crystal & symmetry & experiment & theory & formation energy [eV per atom] \\
\hline
PaPd9In2 & P4/mmm & - & r²SCAN & -0.65 \\
Zn2TeSe & R3m & - & r²SCAN & -0.68 \\
YTa3O9 & P21/m & - & HSE06 & -3.15 \\
V$_3$N$_2$ & R$\bar{3}$c & - & r²SCAN & -1.15 \\
RbLaCdTe$_3$ & Cmcm & - & r2SCAN+rVV10 & -1.34 \\
Zr$_2$TcCo & Fm$\bar{3}$m & - & r²SCAN & -0.39 \\
Ag2TeSe2 & C2/m & - & r2SCAN+rVV10 & 0.00 \\
AuInTe$_2$ & C2/c & - & r2SCAN+rVV10 & -0.27 \\
K2PdC2 & P-3m1 & - & HSE06 & -0.04 \\
Ag$_2$HfF$_7$ & Cmcm & - & r²SCAN & -2.58 \\
CaScIn & P6$_3$/mmc & - & r²SCAN & -0.42 \\
Sr$_2$AlO$_3$F & P4/nmm & - & r²SCAN & -3.43 \\
Na$_5$Mg$_3$Sb$_2$O$_{10}$ & P1 & - & r2SCAN+U & -2.17 \\
1:2 ordered perovskite barium zinc tantalum oxide & - & - & r2SCANh & -3.12 \\
stannite-type CuZn$_2$InS$_4$ & - & - & vdW-DF-cx & -0.66 \\
TaSb2 & C2/m & - & optB86b-vdW & -0.15 \\
ordered ZnSe$_{0.8}$S$_{0.2}$ & I$\bar{4}$ & - & r²SCAN & -0.87 \\
Ti$_3$Ge$_2$ & P4/mbm & - & PBEsol & -0.72 \\
yttrium barium cuprate & Pmmm & formation enthalpy = -2.12 eV/atom (solution calorimetry) & r2SCAN+rVV10 & -2.12 \\
strontium metatantalate & Pbcn & - & HSE06 & -3.09 \\
dialuminum trisulfide & R$\bar{3}$c & Al2S3 (P61): formation enthalpy = -724 kJ/mol (single crystal, 298 K) & r2SCAN+rVV10 & -1.24 \\
LaGaSn & P3m1 & - & r2SCAN+rVV10 & -0.83 \\
Ti$_8$In$_4$BN$_3$ & P$\bar{3}$m1 & - & r²SCAN & -1.02 \\
Ruddlesden–Popper Sr$_3$Ti$_2$O$_7$ & I4/mmm & - & r2SCAN+U & -3.41 \\
ordered Ta$_{1.5}$Nb$_{0.5}$Se & P4mm & - & r2SCAN+rVV10 & -0.58 \\
Bi3Se2 & R-3m & - & r2SCAN+rVV10 & -0.22 \\
SrSn$_3$Te$_4$ & Pm$\bar{3}$m & - & r2SCAN+rVV10 & -0.70 \\
SrRh$_4$Si$_3$ & P2$_1$/m & - & r²SCAN & -0.83 \\
HfSBr & R3m & - & r2SCAN+rVV10 & -1.53 \\
AgZnInTe$_3$ & I$\bar{4}$2d & - & r2SCAN+rVV10 & -0.38 \\
Ruddlesden-Popper K$_3$Zn$_2$F$_7$ & - & - & r²SCAN & -2.86 \\
La2Ti2O7 & Cmc21 & - & r²SCAN & -3.63 \\